DFT results

[hybrid DFT (HSE06)] ordered HfSi0.5Ge0.5O4 (No. 119): calculated band gap = 6.9 eV
[r2SCAN+rVV10] Sr2HfZrO6 (Pm): calculated band gap = 4.1 eV
[DFT-LDA] Li2H6PtO6 (No. 147), -0.75% biaxial strain in the (0001) plane: calculated band gap = 2.6 eV
[WC] Ba2AlAu (P3m1): calculated band gap = 0.0 eV
[hybrid DFT (HSE06)] Ti2NbV2Fe (No. 12), -1.5% biaxial strain in the (100) plane: calculated band gap = 0.0 eV
[hybrid DFT (HSE06)] B3N2P (No. 44), +2.4% biaxial strain in the (100) plane: calculated band gap = 1.2 eV
[GFN1-xTB (tight binding)] SiC (P-6m2), -2% uniaxial strain along [0001]: calculated band gap = 2.2 eV [experiment: unstrained SiC (4H, P63mc): band gap 3.26 eV (300 K)]
[hybrid DFT (HSE06)] MoN (P63/mmc), +1.5% uniaxial strain along [0001], other dimensions held: calculated band gap = 0.0 eV [experiment: unstrained MoN (phase not stated): band gap 0 eV (a metal, no gap)]
[PBEsol+SOC] Er2BiTe (No. 166): calculated band gap = 0.0 eV
[HSEsol] Mg2ZnO3 (I4/mmm), -0.8% uniaxial strain along [001]: calculated band gap = 4.2 eV
[DFT (r2SCAN)] LuAlWO6 (No. 149), on the lattice of LaAlWO6: calculated band gap = 3.4 eV
[vdW-DF-cx] ordered Ta0.5Nb1.5Se (No. 99): calculated band gap = 0.0 eV
[hybrid DFT (HSE06)] Li2AgSn (No. 225), on the lattice of Rh2AgSn: calculated band gap = 0.0 eV
[MS2] Sr2Zn2GeSn (P-6m2), on the lattice of Ba2Zn2GeSn: calculated band gap = 0.0 eV
[DFT (r2SCAN)] LuZn3InO6 (R3m): calculated band gap = 1.6 eV
[PBE0-1/3] LaLuTa2O8 (No. 5): calculated band gap = 7.3 eV
[AM05] KGaC2O6 (R-3), on the lattice of KAlC2O6: calculated band gap = 3.9 eV
[hybrid DFT (HSE06)] ordered HfSi0.5Ge1.5N4 (No. 12): calculated band gap = 1.4 eV
[RS-DDH] InGaZnO4 (R3m), +2% biaxial strain in the (0001) plane: calculated band gap = 3.3 eV [experiment: unstrained InGaZnO4 (R-3m): band gap 3.5 eV (single crystal)]
[HISS] Zr3C2N (No. 139): calculated band gap = 0.0 eV
[hybrid DFT (HSE06)] MoCuFeAl (No. 99): calculated band gap = 0.0 eV
[hybrid DFT (HSE06)] CuHg2GaSe4 (I-4): calculated band gap = 0.4 eV
[r2SCAN+D3(BJ)] RbSc2Cl7 (No. 65), -1.5% biaxial strain in the (001) plane: calculated band gap = 2.8 eV
[hybrid DFT (HSE06)] ordered Cd0.5Hg0.5S (No. 31), on the lattice of CdHgSe2: calculated band gap = 0.9 eV
[DFT-LDA] Ga2STe2 (I41md): calculated band gap = 0.8 eV
[hybrid DFT (HSE06)] Sr2CdSb2 (No. 36), on the lattice of Sr2MgSb2: calculated band gap = 1.2 eV
[hybrid DFT (HSE06)] ordered In0.25Ga0.75Sb0.25As0.75 (No. 6): calculated band gap = 0.6 eV
[DFT-LDA] In7AlP8 (F-43m), on the lattice of In7AlAs8: calculated band gap = 0.2 eV
[hybrid DFT (HSE06)] ordered Mg0.6Cd0.2Hg0.2Se0.2Te0.8 (No. 8): calculated band gap = 1.9 eV
[HISS] Sr3SiO (No. 74): calculated band gap = 0.7 eV [experiment: Sr3SiO (Pnma): optical gap 0.84 eV (from a Tauc plot for a direct gap, at room temperature, by diffuse reflectance, on a pressed powder)]
[DFT (PBEsol)] BaGa2O4 (I41/a): calculated band gap = 1.8 eV
[DD-PBE0] ordered LiIn0.5Al0.5Se0.5S1.5 (No. 1): calculated band gap = 4.2 eV